First-principles data

Q: What does GGA-PBEsol give for the (11-20) facet of KAsF6 (potassium hexafluoroarsenate) (R-3m) (15.0 Å film)?
A: The ionization potential (IP) is 9.53 eV.

Q: What does PBEsol+D3(BJ) give for a two-dimensional crystal of Mg2SeI2 (P-3m1) (1 layer)?
A: The ionization potential (IP) is 6.25 eV.

Task: estimate the GGA-PBEsol result for a CmCl3(10-10) slab (P63/m) (19.1 Å film).
Answer: ionization potential (IP) 7.41 eV

Task: estimate the r²SCAN+rVV10 result for a two-dimensional crystal of SnGeO3 (P21/c) (2 layers).
Answer: ionization potential (IP) 6.11 eV

Task: estimate the rVV10 result for a sheet of ScTeI (P3m1) (4 layers) (remark: doubtful).
Answer: ionization potential (IP) 3.90 eV

Task: estimate the r²SCAN+SOC result for the (010) surface of Li2TlCl3 (Immm) (12.8 Å film).
Answer: ionization potential (IP) 6.63 eV

Q: What does r²SCAN+rVV10 give for a two-dimensional crystal of GeI2 (germanium diiodide) (P-3m1) (2 layers)?
A: The ionization potential (IP) is 5.97 eV.

Task: estimate the GGA-PBEsol result for a Hg5SeTe4(100) slab (I-4) (15.3 Å film).
Answer: ionization potential (IP) 5.05 eV

Task: estimate the r²SCAN+SOC result for a ZnAuLaAs2(11-20) slab (P3m1) (4.3 Å film).
Answer: ionization potential (IP) 4.18 eV

Task: estimate the r²SCAN result for a LaSeO3F(010) slab (P21/m) (3.7 Å film).
Answer: ionization potential (IP) 6.31 eV

Q: What does r²SCAN+D3(BJ)-ATM give for a Bi2Si2O7(110) slab (C2/m) (11.1 Å film)?
A: The ionization potential (IP) is 6.39 eV.

Task: estimate the r²SCAN+D3(BJ) result for a sheet of 4H-PbI2 (P63mc) (2 layers).
Answer: ionization potential (IP) 6.58 eV

Q: What does r²SCAN give for a scheelite-type yttrium orthovanadate(101) slab (I41/a) (13.7 Å film)?
A: The ionization potential (IP) is 6.16 eV.

Q: What does GGA-PBEsol give for the (11-20) surface of GaAlBi2 (R3m) (9.0 Å film)?
A: The ionization potential (IP) is 4.21 eV.

Task: estimate the MS1 result for a rock-salt tin selenide(001) slab (14.9 Å film).
Answer: ionization potential (IP) 3.92 eV
When SnSe (orthorhombic (GeS-type, Pnma)) is measured, the ionisation energy is 4.92 eV ((100) face, XPS secondary cut-off).

Q: What does GGA-PBEsol give for a Zn2MgSSe2(100) slab (Imm2) (9.9 Å film)?
A: The ionization potential (IP) is 5.82 eV.